DFT results

Within DFT-PBEsol, the (110) facet of cubic aluminium nitride (Fm$\bar{3}$m, cubic) (17.2 Å thick film) is found to have a calculated smallest direct gap of 1.259 eV. In experiments on AlN (F-43m), the smallest direct gap is 5.93 eV (film, spectroscopic ellipsometry). The $\mathrm{V_{Al}}^{0}$ defect in rhombohedral AlIn$_3$O$_6$ (R3, rhombohedral) (40-atom supercell) was studied in DFT-PBE, where its mean outward shift of the defect site's first shell of neighbours equals 0.234 Å and its largest shift of a host atom equals 0.269 Å. Within PET-OMAD-S (machine-learned potential), the (11$\bar{2}$0) facet of trigonal HfIn$_2$MgO$_6$ (P$\bar{3}$m1, trigonal) (7.0 Å thick film) is found to have a surface energy of 0.9 J/m². Within HSE06@PBE, a sheet of monoclinic Bi$_2$Sb$_2$Se$_3$Te$_3$ (Cm, monoclinic) (thickness 1 layer) (remark: doubtful) is found to have an ionization potential of 5.8 eV. Within DFT-HSE06, the $\mathrm{V_{Si}}^{0}$ defect (site 4 of 7) in monoclinic SnSi$_7$C$_8$ (Pm, monoclinic) (32-atom supercell) (remark: doubtful: the moment doesn't fit the electron count, so bands are partly filled on this k-mesh) is found to have a calculated widest gap near the Fermi level of 0.299 eV, a calculated gap between filled and empty levels of 0.000 eV, a net spin moment of the cell of 1.49 μB and a largest spin moment on one atom of 0.379 μB. Within DFT-PBEsol, the (010) facet of monoclinic NbTaO$_5$ (P2$_1$/m, monoclinic) (3.8 Å thick film) is found to have a mean distance to the nearest neighbour of 1.856 Å, a distance between the film's outermost nuclei of 2.235 Å and a shortest distance between two atoms of 1.809 Å. The (100) facet of tetragonal zirconium titanate (I$\bar{4}$m2, tetragonal) (5.8 Å thick film) was studied in DFT-HSE06, where its ionization potential equals 7.7 eV. Within DFT-PBE, the (111) facet of fluorite-type nickel disilicide (12.4 Å thick film) (remark: doubtful: it includes the strain energy of another functional's geometry) is found to have a surface energy of 1.0 J/m². VWSi4 (Cmmm) was studied in PET-OMAD-S (machine-learned potential), where its formation energy equals -0.5 eV per atom. Within DFT-PBE, W2MoN3 (P1) is found to have a lattice constant a of 2.873 Å, a lattice constant b of 4.059 Å, a lattice constant c of 5.762 Å, a density of 13.59 g/cm³, a mean distance to the nearest neighbour of 2.164 Å and a mean distance from Mo to its 6 nearest neighbours of 2.225 Å. Within DFT-PBE, tetragonal SnGe$_3$ (P$\bar{4}$m2, tetragonal) is found to have a volume of 27 Å³ per atom. The $\mathrm{V_{Mg}}^{0}$ defect in tetragonal Sn$_4$RuMg (I4/mcm, tetragonal) (relative to the pure elements, supercell of 24 atoms) was studied in DFT-PBEsol (remark: doubtful: it includes the strain energy of another functional's geometry), where its formation energy equals 1.0 eV. Ni4ZnCdO8 (I-4) was studied in PET-OMat-S (machine-learned potential), where its transverse speed of sound in a polycrystal equals 2.815 km/s and its elastic Debye temperature equals 425.2 K. The $\mathrm{Pt_{Co}}$ defect (6-fold site) in cubic Co$_7$Ti$_4$Ge$_6$ (Im$\bar{3}$m, cubic) (site fraction 1/14) was studied in DFT (LDA) (remark: doubtful), where its density of states within about 0.4 eV of the Fermi level equals 0.675 states/eV per atom. A sheet of monoclinic MoWNb$_2$S$_8$ (Cm, monoclinic) (thickness 1 layer) was studied in PBE+D3(BJ), where its work function equals 5.9 eV. The $\mathrm{V_{Ge}}^{0}$ defect (site 6 of 6) in monoclinic SiGe (Cm, monoclinic) (36-atom supercell) was studied in GFN1-xTB (tight binding), where its calculated gap between filled and empty levels equals 0.000 eV. tetragonal Au$_2$NaK$_5$O$_2$ (I4/mmm, tetragonal) was studied in MACE-MPA-0 (machine-learned potential), where its volume equals 28 Å³ per atom. The $\mathrm{P_{Si}}$ defect in cubic Si$_4$Ge$_3$C (P$\bar{4}$3m, cubic) (site fraction 1/16) was studied in DFT (LDA) (remark: doubtful: it includes the strain energy of another functional's geometry), where its substitution energy equals 0.3 eV. monoclinic W$_3$NbS$_4$Te$_4$ (Pm, monoclinic) was studied in PBE+D3(BJ) (remark: doubtful), where its density of states within about 0.4 eV of the Fermi level equals 0.292 states/eV per atom. Within DFT-PBE, Al substituting for Fe in FeCo2Ni (P4/mmm) (25% Al) is found to have a density of states within about 0.4 eV of the Fermi level of 0.956 states/eV per atom, a spin polarisation near the Fermi level of -52.98 %, a net spin moment of the cell of 21.8 μB and a largest spin moment on one atom of 2.713 μB. Within DFT-PBE, CsRbCaZnBr6 (F-43m) (remark: doubtful) is found to have a hole mass (harmonic mean over directions) of 1.260 m_e. A sheet of rhombohedral BiMnSbTe$_4$ (R3m, rhombohedral) (2L) was studied in PBE+D3(BJ), where its cleavage energy equals 0.5 J/m². Within vdW-DF, the $\mathrm{Li_{i}}^{0}$ defect in 1T-titanium(IV) selenide (P$\bar{3}$m1, trigonal) (27-atom supercell) is found to have a density of states within about 0.4 eV of the Fermi level of 0.336 states/eV per atom. Within DFT-PBEsol, the $\mathrm{H_{i}}^{0}$ defect in rhombohedral CaB$_3$C$_3$ (R3m, rhombohedral) (28-atom supercell) is found to have a largest shift of a host atom of 0.581 Å.